DFT results

C$_4$HfTa$_3$ (#221)
functional: AM05
atomic volume: 11.2 Å³ per atom

Co$_5$Ge$_3$Ni$_2$Si (#187), at 12 GPa
functional: PET-OMat-S (machine-learned potential)
atomic volume: 11.4 Å³ per atom

rock-salt MgS (#225), -2% biaxial strain in the (001) plane
functional: DFT (LDA)
atomic volume: 16.4 Å³ per atom
lab value: unstrained MgS (Fm-3m): volume = 17.61 Å³/atom (diffraction)

Al$_2$W (#139)
functional: PET-OMat-S (machine-learned potential)
atomic volume: 15.4 Å³ per atom

SnGeO4 (P321), at 0.5 GPa
functional: rigid-ion Morse (force field)
atomic volume: 22.9 Å³ per atom

W2N (P-3m1)
functional: DFT-PBE
atomic volume: 12.4 Å³ per atom

B1 CTh
functional: DFT (r2SCAN)
atomic volume: 19.3 Å³ per atom

Al$_2$Ti (#65), -0.75% biaxial strain in the (001) plane
functional: PET-OMat-S (machine-learned potential)
atomic volume: 15.8 Å³ per atom
lab value: unstrained Al2Ti (Cmmm): volume = 16.09 Å³/atom (diffraction)

ZrOs (Pm-3m)
functional: DFT-PBE
atomic volume: 17.6 Å³ per atom
lab value: volume = 17.37 Å³/atom (diffraction)

ordered VS$_{1.5}$Se$_{0.5}$ (#164)
functional: PBE+D3(BJ)
atomic volume: 17.1 Å³ per atom

C$_3$Ge (#115)
functional: GFN1-xTB (tight binding)
atomic volume: 8.6 Å³ per atom

chalcopyrite CuInSe$_2$ (#122)
functional: PET-OMat-S (machine-learned potential)
atomic volume: 25.4 Å³ per atom
lab value: volume = 24.24 Å³/atom (diffraction)

Co$_3$Ga$_3$MnPb (#146), +1% biaxial strain in the (0001) plane
functional: PET-OMat-S (machine-learned potential)
remark: doubtful: it relaxed to a cell whose proportions differ from the given one's by over 8%
atomic volume: 14.9 Å³ per atom

AsB (#194)
functional: rev-vdW-DF2
atomic volume: 18.2 Å³ per atom
lab value: AsB (F-43m): volume = 13.63 Å³/atom (diffraction)

HfNb$_3$O$_8$ (#65)
functional: DFT-PBEsol
atomic volume: 11.9 Å³ per atom

O$_8$TaTiV$_2$ (#8)
functional: CHGNet 0.3.0 (machine-learned potential)
atomic volume: 12.8 Å³ per atom

HgMg$_2$SeTe$_2$ (#156)
functional: SevenNet-0 (machine-learned potential)
atomic volume: 32.7 Å³ per atom

ordered Mg$_{0.25}$Zn$_{0.75}$Se$_{0.5}$Te$_{0.5}$ (#156)
functional: AM05
atomic volume: 27.2 Å³ per atom

N$_2$NbZr (#187), -3% biaxial strain in the (0001) plane
functional: DFT-PBE
atomic volume: 10.9 Å³ per atom

ordered Cd$_{0.2}$Hg$_{0.2}$Zn$_{0.6}$S (#160), -2.25% biaxial strain in the (11-20) plane
functional: SevenNet-0 (machine-learned potential)
atomic volume: 22.2 Å³ per atom

B$_8$CrFe (#10)
functional: MACE-MPA-0 (machine-learned potential)
atomic volume: 7.3 Å³ per atom

ordered Si$_{2.5}$Ge$_{0.5}$C$_2$ (#160)
functional: GFN1-xTB (tight binding)
atomic volume: 13.7 Å³ per atom

ordered AlP$_{0.25}$As$_{0.75}$ (#215), +2% uniaxial strain along [001]
functional: DFT-PBEsol
atomic volume: 22.4 Å³ per atom

Cs4CdNi3F12 (R-3m), +3.6% biaxial strain in the (0001) plane
functional: DFT-PBEsol
atomic volume: 17.1 Å³ per atom
lab value: unstrained Cs4CdNi3F12 (R-3m): volume = 16.70 Å³/atom (diffraction)